Calculated properties

formula & symmetry & case & theory & V/N [Å³/atom] & lab value \\
\hline
Ti₂Rh₄Ni₂B & I4/mmm, No. 139 & uniaxially strained by +2% along [110] & r2SCAN & 12.7 & - \\
Cd₇BeS₆Se₂ & P3m1, No. 156 & +2% equibiaxial strain in (11-20) & HSE06 & 25.4 & - \\
moganite (SiO₂) & - & uniaxially strained by +3% along [100] & SevenNet-0 (machine-learned potential) & 14.2 & unstrained SiO2 (C2/c): volume 12.67 Å³/atom (298 K, diffraction) \\
Ba₆SSe₃Te₂ & C2/m, No. 12 & -1.6% equibiaxial strain in (100) & r2SCAN & 37.5 & - \\
Hf2SnO & Fdd2 & at 8 GPa & PBEsol & 16.9 & - \\
Ca₄H₆BrCl & C2/m, No. 12 & uniaxially strained by -3% along [010] & r2SCAN & 14.4 & - \\
GeSb4Se7 & P-3m1 & - & vdW-DF2 & 30.8 & - \\
Fe₃Pt₂Ni & C2/m, No. 12 & P = 3 GPa & HSE06 & 13.4 & - \\